{"formula": "L12 AuAg3", "sg": "Pm-3m", "xc": "DFT-PBE", "elastic stiffness constant C44 [GPa]": 41.15, "Hill-averaged Poisson ratio": 0.374, "polycrystalline longitudinal sound velocity [km/s]": 3.396, "speed of sound (shear waves, polycrystal) [km/s]": 1.523, "Debye temperature derived from elastic moduli [K]": 195.9}
{"formula": "PbSn4Se5", "sg": "I4/mmm", "xc": "PET-OMAD-S (machine-learned potential)", "elastic stiffness constant C44 [GPa]": 9.44, "Hill-averaged Poisson ratio": 0.309, "polycrystalline longitudinal sound velocity [km/s]": 3.441, "speed of sound (shear waves, polycrystal) [km/s]": 1.810, "Debye temperature derived from elastic moduli [K]": 201.5}
{"formula": "CuNa2SbI6", "sg": "P4/m", "xc": "DFT-PBE", "remark": "doubtful", "elastic stiffness constant C44 [GPa]": 6.79, "Hill-averaged Poisson ratio": 0.360, "polycrystalline longitudinal sound velocity [km/s]": 2.605, "speed of sound (shear waves, polycrystal) [km/s]": 1.218, "Debye temperature derived from elastic moduli [K]": 121.7}
{"formula": "LuNiFeO4", "sg": "R3m", "xc": "PET-OMat-S (machine-learned potential)", "elastic stiffness constant C44 [GPa]": 67.35, "Hill-averaged Poisson ratio": 0.341, "polycrystalline longitudinal sound velocity [km/s]": 5.715, "speed of sound (shear waves, polycrystal) [km/s]": 2.809, "Debye temperature derived from elastic moduli [K]": 406.8}
{"formula": "Hg3SSeTe", "sg": "P3m1", "xc": "MACE-MPA-0 (machine-learned potential)", "elastic stiffness constant C44 [GPa]": 12.07, "Hill-averaged Poisson ratio": 0.343, "polycrystalline longitudinal sound velocity [km/s]": 2.796, "speed of sound (shear waves, polycrystal) [km/s]": 1.367, "Debye temperature derived from elastic moduli [K]": 144.3}
{"formula": "Au", "sg": "Fm-3m", "xc": "DFT-PBEsol", "elastic stiffness constant C44 [GPa]": 37.19, "experiment": "C44 = 42 GPa (fcc, 298 K)"}
{"formula": "ordered Ga0.5Al0.5Sb", "sg": "P3m1", "xc": "WC", "elastic stiffness constant C44 [GPa]": 23.50, "Hill-averaged Poisson ratio": 0.267, "empirically estimated Vickers hardness [GPa]": 4.405, "polycrystalline longitudinal sound velocity [km/s]": 4.367, "speed of sound (shear waves, polycrystal) [km/s]": 2.464, "Debye temperature derived from elastic moduli [K]": 264.4, "experiment": "Ga0.5Al0.5Sb (alloy, F-43m): Knoop hardness = 335 kgf/mm² (polycrystal)"}
{"formula": "CdGeN2", "sg": "P3m1", "xc": "MACE-MPA-0 (machine-learned potential)", "elastic stiffness constant C44 [GPa]": 29.72}
{"formula": "hexagonal WO3", "sg": "P6/mmm", "xc": "PET-MAD-S 1.6 (machine-learned potential)", "elastic stiffness constant C44 [GPa]": 61.41, "Hill-averaged Poisson ratio": 0.230, "polycrystalline longitudinal sound velocity [km/s]": 7.032, "speed of sound (shear waves, polycrystal) [km/s]": 4.163, "Debye temperature derived from elastic moduli [K]": 557.9, "experiment": "WO3 (phase not stated): Debye temperature = 380 K (1 to 55 K, calorimetric, heat capacity)"}
{"formula": "delta-WN", "sg": "P-6m2", "xc": "PET-MAD-S 1.6 (machine-learned potential)", "elastic stiffness constant C44 [GPa]": 91.45, "Hill-averaged Poisson ratio": 0.331, "polycrystalline longitudinal sound velocity [km/s]": 5.712, "speed of sound (shear waves, polycrystal) [km/s]": 2.873, "Debye temperature derived from elastic moduli [K]": 443.3}
{"formula": "w-BN", "sg": "P63mc", "xc": "PET-OMat-S (machine-learned potential)", "elastic stiffness constant C44 [GPa]": 319.6, "Hill-averaged Poisson ratio": 0.113, "empirically estimated Vickers hardness [GPa]": 56.72, "polycrystalline longitudinal sound velocity [km/s]": 15.79, "speed of sound (shear waves, polycrystal) [km/s]": 10.43, "Debye temperature derived from elastic moduli [K]": 1874, "experiment": "Knoop hardness = 3400 kgf/mm² (wurtzite), longitudinal speed of sound = 16000 m/s, or 16 km/s (wurtzite, orientational average, inelastic X-ray scattering), transverse speed of sound = 11450 m/s (wurtzite, orientational average, inelastic X-ray scattering), Debye temperature = 1460 K (w-BN (wurtzite)); BN (cubic, F-43m): Poisson's ratio = 0.12"}
{"formula": "ordered Sc0.8Ga0.2N", "sg": "R-3m", "xc": "PET-MAD-S 1.6 (machine-learned potential)", "elastic stiffness constant C44 [GPa]": 121.3, "Hill-averaged Poisson ratio": 0.234, "polycrystalline longitudinal sound velocity [km/s]": 8.997, "speed of sound (shear waves, polycrystal) [km/s]": 5.302, "Debye temperature derived from elastic moduli [K]": 789.7}
{"formula": "YScGaN3", "sg": "P3m1", "xc": "SevenNet-l3i5 (machine-learned potential)", "elastic stiffness constant C44 [GPa]": 77.05}
{"formula": "MgCd5Se3Te3", "sg": "P3m1", "xc": "PET-OMAD-S (machine-learned potential)", "elastic stiffness constant C44 [GPa]": 10.97}
{"formula": "rock-salt LaS", "xc": "DFT-PBEsol", "elastic stiffness constant C44 [GPa]": 23.73, "Hill-averaged Poisson ratio": 0.292, "polycrystalline longitudinal sound velocity [km/s]": 5.063, "speed of sound (shear waves, polycrystal) [km/s]": 2.744, "Debye temperature derived from elastic moduli [K]": 314.2, "experiment": "Debye temperature = 276 K (calorimetric, low-temperature specific heat)"}
{"formula": "CoTi2", "sg": "Fm-3m", "xc": "optB88-vdW", "elastic stiffness constant C44 [GPa]": 0.40, "Hill-averaged Poisson ratio": 0.454}
{"formula": "ordered Sn1.5Ge0.5C", "sg": "I-4m2", "xc": "PET-MAD-S 1.6 (machine-learned potential)", "elastic stiffness constant C44 [GPa]": 53.55}
{"formula": "ZrMoN2", "sg": "P4/mmm", "xc": "PET-OMAD-S (machine-learned potential)", "elastic stiffness constant C44 [GPa]": 83.03, "Hill-averaged Poisson ratio": 0.308, "polycrystalline longitudinal sound velocity [km/s]": 7.411, "speed of sound (shear waves, polycrystal) [km/s]": 3.907, "Debye temperature derived from elastic moduli [K]": 589.4}
{"formula": "WNi2Al", "sg": "Fm-3m", "xc": "DFT-PBEsol", "elastic stiffness constant C44 [GPa]": 115.5, "Hill-averaged Poisson ratio": 0.392}
{"formula": "MgGeN2", "sg": "P3m1", "xc": "PET-OMAD-S (machine-learned potential)", "elastic stiffness constant C44 [GPa]": 46.86}
{"formula": "ScInO3", "sg": "R3c", "xc": "MACE-MPA-0 (machine-learned potential)", "elastic stiffness constant C44 [GPa]": 70.87, "Hill-averaged Poisson ratio": 0.308, "polycrystalline longitudinal sound velocity [km/s]": 6.856, "speed of sound (shear waves, polycrystal) [km/s]": 3.614, "Debye temperature derived from elastic moduli [K]": 516.6}
{"formula": "TaSiC2", "sg": "P3m1", "xc": "PET-MAD-S 1.6 (machine-learned potential)", "elastic stiffness constant C44 [GPa]": 71.25, "Hill-averaged Poisson ratio": 0.304, "polycrystalline longitudinal sound velocity [km/s]": 6.551, "speed of sound (shear waves, polycrystal) [km/s]": 3.478, "Debye temperature derived from elastic moduli [K]": 501.2}
{"formula": "ordered Ta0.5Nb0.5C", "sg": "P-6", "xc": "PET-OMAD-S (machine-learned potential)", "elastic stiffness constant C44 [GPa]": 124.3}
{"formula": "ordered InSe0.5S0.5", "sg": "P-6m2", "xc": "PET-OMAD-S+D3(BJ) (machine-learned potential)", "elastic stiffness constant C44 [GPa]": 13.58, "Hill-averaged Poisson ratio": 0.292}